Simulation summary

Compound; Symmetry; System; Theory; Remark; Result; experimental value
Ti5TaC4; P3m1; -; PET-OMat-S (machine-learned potential); -; formation energy -0.69 eV/atom; -
Al2AsSb; C222; -1.5% uniaxial strain along [100]; DFT (PBE); -; theoretical energy gap 1.20 eV; -
CdAl2Se4; Fd-3m; -; MACE-MPA-0+D3(BJ) (machine-learned potential); -; volume per atom 22.5 A^3/atom; CdAl2Se4 (I-4): volume = 25.20 Å³/atom (diffraction)
CdMgTe₂; R3m; -; PET-OMat-S (machine-learned potential); -; volume per atom 35.4 A^3/atom; -
TaLiO₃; P4/mbm; -; WC; doubtful: it includes the strain energy of another functional's geometry; E − E(R3c) 77.28 meV per atom; -
Ga₅As₄Sb; Cm; in the In₅As₄Sb lattice; DFT (PBEsol); -; theoretical energy gap 0.00 eV; -
breithauptite (NiSb); P6₃/mmc; -; DFT (PBE); -; volume per atom 17.7 A^3/atom; volume = 17.22 Å³/atom (diffraction)
Pd₂Pt₄Si₃; Amm2; -; DFT (PBE); -; "lattice parameter a 3.572 Å; unit cell dimension b 11.02 Å; unit-cell edge length c 6.732 Å; density ρ 13.51 g/cm³; mean nearest-neighbour (NN) spacing 2.458 Å; minimum first-shell distance around Si 2.393 Å"; -
Heusler MnNi₂Sb; -; -; r2SCAN meta-GGA; -; "DOS near E_F (about ±0.2 eV) 0.482 states/eV per atom; average band velocity magnitude at E_F 5.016 10⁵ m/s; electron spin polarization in an energy window around E_F -14.54 %; maximum local spin moment 3.732 μB"; -
TiN; -; [001] axis strained uniaxially by -0.5%; r2SCAN meta-GGA; -; "DOS near E_F (about ±0.2 eV) 0.409 states/eV per atom; average band velocity magnitude at E_F 7.274 10⁵ m/s; strain energy 0.422 meV per atom; tension-positive uniaxial stress -2.709 GPa"; -
SnGe₂SiO₈; Imm2; -; PW91; -; m_h* (harmonic average over directions) 1.382 m_e; -
ZnCa₃O₄; R3̄m; -; rigid-ion Morse (force field); -; Debye characteristic temperature from elastic data 516.0 K; -